Benchmark for Cs2LiInCl6 (R-3m)

Lattice constant c
- calculated, r²SCAN: 36.29 Å
- calculated, GGA-PBEsol: 36.01 Å
- measured: 36.24 Å (diffraction)

Highest zone-center phonon (calculated without LO-TO splitting)
- calculated, r2SCAN+rVV10: 317 cm⁻¹
- measured: 321 cm⁻¹ (powder, Raman)

Lattice constant a
- calculated, r²SCAN: 7.336 Å
- calculated, GGA-PBEsol: 7.246 Å
- measured: 7.318 Å (diffraction)

Volume
- calculated, SevenNet-0 (machine-learned potential): 29.68 Å³/atom
- calculated, vdW-DF: 30.67 Å³/atom
- calculated, SevenNet-l3i5 (machine-learned potential): 29.76 Å³/atom
- calculated, GGA-PBEsol: 27.36 Å³/atom
- calculated, DFT-LDA: 25.45 Å³/atom
- calculated, PET-OMAD-S+D3(BJ) (machine-learned potential): 25.77 Å³/atom
- calculated, GGA-PBE: 30.03 Å³/atom
- calculated, MACE-MPA-0 (machine-learned potential): 29.6 Å³/atom
- calculated, r²SCAN: 28.19 Å³/atom
- calculated, r2SCAN+rVV10: 27.29 Å³/atom
- measured: 28.02 Å³/atom (diffraction)